Simulation summary

Task: estimate the MACE-MPA-0 (machine-learned potential) result for MgCd4ZnSeS5 (Pm).
Answer: formation energy -0.78 eV/atom

Task: estimate the PBEsol0 result for a Co-for-B substitution in tetragonal LiBO2 (1 in every 8 substituted).
Answer: calculated gap between filled and empty levels 4.210 eV, net spin moment of the cell 4 μB and largest spin moment on one atom 3.017 μB

Q: What does r2SCAN give for Bi2 Li9 Sb1 (Immm)?
A: The volume is 18.4 Å³/atom.

Task: estimate the PET-OMat-S (machine-learned potential) result for Cr1 O12 Re1 W2 (I4/mmm).
Answer: highest zone-centre vibration of the computed cell 972.6 cm⁻¹

Q: What does PBE give for the (11-20) surface of Au1 Ni1 Sb2 (P-3m1) (8.4 Å thick layer)?
A: The work function is 4.56 eV.

Task: estimate the PBE result for a neutral Ge-on-Ti antisite (site 1 of 2) in Ge1 O8 Ti2 V1 (Cmm2) (cell size N_atoms = 24).
Answer: mean outward shift of the defect site's first shell of neighbours -0.036 Å and largest shift of a host atom 0.052 Å

Q: What does PBEsol give for the (001) surface of Fe3 Ni2 (Immm) (13.1 Å thick layer)?
A: The density of states within about 0.2 eV of the Fermi level is 0.927 states/eV per atom, the spin polarisation near the Fermi level is -54.04 % and the largest spin moment on one atom is 2.607 μB.

Q: What does HSE03 give for Ge2 S5 Sc2 (P-3m1)?
A: The calculated smallest direct gap is 1.237 eV.

Task: estimate the PBEsol result for Zr substituting for Hf in D023 HfAl3 (I4/mmm) (25% Zr).
Answer: density of states within about 0.4 eV of the Fermi level 0.300 states/eV per atom

Q: What does PBE give for an As-for-Si substitution (next to 3 Ge, 3 Mo, 2 Si and 2 W) in ordered W0.25Mo0.75GeSi (P4mm) (1 in every 8 substituted)?
A: The density of states within about 0.4 eV of the Fermi level is 0.225 states/eV per atom.

Task: estimate the PBE result for the (11-20) surface of ordered ScTa0.5Nb0.5N2 (P-6m2) (7.7 Å thick layer).
Answer: work function 3.42 eV

Task: estimate the PBEsol result for a neutral Ga-on-Se antisite in a sheet of Ga1 Se1 (cell size N_atoms = 36) (remark: doubtful).
Answer: work function 4.97 eV

Q: What does MACE-MPA-0 (machine-learned potential) give for ordered In0.4Ga0.2Al0.4As (Cm)?
A: The formation energy is -0.35 eV/atom.

Q: What does PBEsol give for Ge2 Hf1 N8 Si2 Sn1 (P1)?
A: The highest zone-centre vibration of the computed cell is 913.1 cm⁻¹, the energy of mixing from SnGeSiN4 and HfGeSiN4 in the Cc structure is 18.77 meV/atom and the hole mass (harmonic mean over directions) is 1.956 m_e.

Task: estimate the PBEsol result for a sheet of Ge1 Sb2 Te4 (remark: doubtful).
Answer: ionization potential 4.51 eV

Q: What does PBE give for the (11-20) surface of CoNi2Si6 (P-3m1) (7.6 Å film)?
A: The calculated band gap is 0.00 eV.

Q: What does PBE give for a neutral Te interstitial in ZrSiTe (P4/nmm) (24-atom cell, from the pure elements) (remark: doubtful: it includes the strain energy of another functional's geometry)?
A: The formation energy is 4.81 eV.

Q: What does PW91 give for the neutral Be vacancy in Be2 Li1 (Fd-3m) (48-atom host supercell, Be-rich regime)?
A: The formation energy is 1.41 eV.

Q: What does HSE06@PBE give for the (001) surface of F1 N1 Zr1 (P21/c) (10.6 Å thick layer)?
A: The calculated band gap is 2.45 eV.

Q: What does r²SCAN+D4 give for a sheet of In1 S1 (C2/m) (5-layer)?
A: The electron effective mass is 0.31 m_e.

Q: What does PBE+D3 give for rock-salt MgTe?
A: The calculated smallest direct gap is 2.199 eV.
Experiment gives MgTe (zincblende, F-43m) a band gap of 3.4 eV (direct, low temperature).

Task: estimate the HSE06@PBE result for the (001) surface of clinopyroxene MgGeO3 (C2/c) (5.1 Å film).
Answer: calculated smallest direct gap 4.718 eV
Experiment gives bulk MgGeO3 (Pbca) an optical gap of 5.68 eV (polycrystal, 295 K, diffuse reflectance).

Q: What does PBE give for the (311) surface of CaF2 (Fm-3m) (9.7 Å film)?
A: The ionization potential is 7.35 eV.
When CaF2 (Fm-3m) is measured, the ionisation energy is 11.96 eV (printed as work function, counted from valence band top).

Q: What does r2SCAN give for a neutral In-on-As antisite in ordered In0.5Al0.5As0.5Sb0.5 (R3m) (cell size N_atoms = 28)?
A: The density of states within about 0.4 eV of the Fermi level is 0.400 states/eV per atom.